{"formula": "La2MgSiN4", "sg": "P2_1/m", "xc": "r2SCAN+rVV10", "calculated bandgap [eV]": 1.4}
{"formula": "PtSi2", "sg": "Pnnm", "xc": "r2SCAN", "crystal density [g/cm³]": 8.70, "energy relative to competing phases [meV/atom]": 42, "cohesive energy (E_coh) [eV atom⁻¹]": 5.42, "total DOS at the Fermi energy [per eV per atom]": 0.33}
{"formula": "Li2MgTi3O8", "sg": "P4332", "xc": "r2SCAN", "crystal density [g/cm³]": 3.50, "energy relative to competing phases [meV/atom]": 14, "cohesive energy (E_coh) [eV atom⁻¹]": 6.06}
{"formula": "AgSbTeO6", "sg": "P-31c", "xc": "r2SCAN", "crystal density [g/cm³]": 6.06, "energy relative to competing phases [meV/atom]": -23, "cohesive energy (E_coh) [eV atom⁻¹]": 3.82}
{"formula": "ordered ZnZr0.5Ti0.5N2", "sg": "Pc", "xc": "derived from HSE06, and from the study of doping limits (r2SCAN, against HSE06's band edges)", "energy difference between the n-type and p-type doping limits [eV]": 0.64}
{"formula": "KLiWO4", "sg": "Cc", "xc": "HSE06", "calculated direct band gap [eV]": 6.69, "bandgap calculated with spin–orbit coupling (SOC) [eV]": 6.60}
{"formula": "NaPa3O8", "sg": "R-3m", "xc": "r2SCAN+rVV10", "net magnetization [μB per atom]": 0.0}
{"formula": "Sr2Pd6Si", "sg": "P-3m1", "xc": "r2SCAN", "net magnetization [μB per atom]": 0.0}
{"formula": "Y2Pd6B (100) surface", "sg": "Fm-3m", "xc": "r2SCAN", "surface energy σ [J/m2]": 1.5}
{"formula": "LuSc2WRu4", "sg": "P4/mmm", "case": "(100) surface", "xc": "r2SCAN", "electron work function [eV]": 3.0}
{"formula": "Mg2ZnBeTe4", "sg": "Pmn2_1", "case": "carriers: holes", "xc": "HSE06 with spin-orbit coupling where it matters, at 300 K", "valence-band DOS effective mass m_d* from HSE06 [m_e]": 0.59}
{"formula": "KLi2Sr4Si2Cl3", "sg": "R-3m", "xc": "HSEsol", "atomic volume [A^3/atom]": 27}
{"formula": "Ti3BN", "sg": "Cmcm", "xc": "PBEsol", "net magnetization [μB per atom]": 0.0}
{"formula": "BaBe3B", "sg": "P6_3/mmc", "xc": "r2SCAN", "remark": "the magnetic order is undecided", "net magnetization [μB per atom]": 0.1}
{"formula": "Zr2Pt7Au", "sg": "Amm2", "xc": "PBEsol", "crystal density [g/cm³]": 18.14, "total DOS at the Fermi energy [per eV per atom]": 0.27}
{"formula": "In2VO4(AsO4)", "sg": "Amm2", "xc": "r2SCAN+rVV10", "ΔH_f [eV atom⁻¹]": -2.0}
{"formula": "orthorhombic LuF3", "xc": "r2SCAN", "net magnetization [μB per atom]": 0.0}
{"formula": "Ba4SrH4(CN2)3", "sg": "C2/m", "xc": "HSE06", "calculated bandgap [eV]": 4.0}
{"formula": "NH4Mo3S6·NH3", "sg": "P-1", "xc": "r2SCAN+rVV10", "K_0 [GPa]": 47}
{"formula": "W2MoTe4", "sg": "P-1", "xc": "r2SCAN+rVV10", "K_0 [GPa]": 43}
{"formula": "rock-salt GaN", "sg": "Fm-3m", "xc": "r2SCAN", "ΔH_f [eV atom⁻¹]": -0.2, "experiment": "GaN (P63mc): formation enthalpy = -160 kJ/mol, or -0.81 eV/atom (298 K, thermochemical tables)"}
{"formula": "CdBeO2 (100) surface", "sg": "Pna2_1", "xc": "r2SCAN", "ionisation energy [eV]": 5.8}
{"formula": "ordered RbIn3W0.5Mo11.5Se5S7", "sg": "Pm", "xc": "r2SCAN+rVV10", "crystal density [g/cm³]": 6.23, "energy relative to competing phases [meV/atom]": 44, "cohesive energy (E_coh) [eV atom⁻¹]": 4.81}
{"formula": "Ta3Ga2C2 (01-12) surface", "sg": "P-3m1", "xc": "r2SCAN", "electron work function [eV]": 3.9}
{"formula": "TlCuZn12S14", "sg": "R3", "xc": "r2SCANh", "bandgap calculated with spin–orbit coupling (SOC) [eV]": 1.63, "crystal density [g/cm³]": 4.47, "energy relative to competing phases [meV/atom]": 16}
{"formula": "Ba15Lu15ScIr4O45", "sg": "P1", "xc": "HSE06", "bandgap calculated with spin–orbit coupling (SOC) [eV]": 2.83}
{"formula": "Sr-åkermanite (Sr2MgSi2O7)", "sg": "P-42_1m", "case": "(001) slab", "xc": "r2SCAN", "surface energy σ [J/m2]": 1.2}
{"formula": "sulvanite-type Cu3TaTe4", "xc": "HSE06", "calculated direct band gap [eV]": 2.32, "bandgap calculated with spin–orbit coupling (SOC) [eV]": 1.74, "crystal density [g/cm³]": 6.69, "energy relative to competing phases [meV/atom]": -100}
{"formula": "sillenite Bi12ZrO20", "xc": "r2SCAN", "crystal density [g/cm³]": 8.96, "energy relative to competing phases [meV/atom]": 24, "cohesive energy (E_coh) [eV atom⁻¹]": 4.21}
{"formula": "LaThNiCuSi2", "sg": "P3m1", "xc": "r2SCAN", "shear modulus [GPa]": 47, "tensile modulus [GPa]": 123}
{"formula": "K2VSbSe2S3", "sg": "Pnma", "xc": "r2SCAN+rVV10", "atomic volume [A^3/atom]": 28}
{"formula": "Y2MgGeO6 (112) surface", "sg": "P2_1/c", "xc": "r2SCAN", "surface energy σ [J/m2]": 1.4}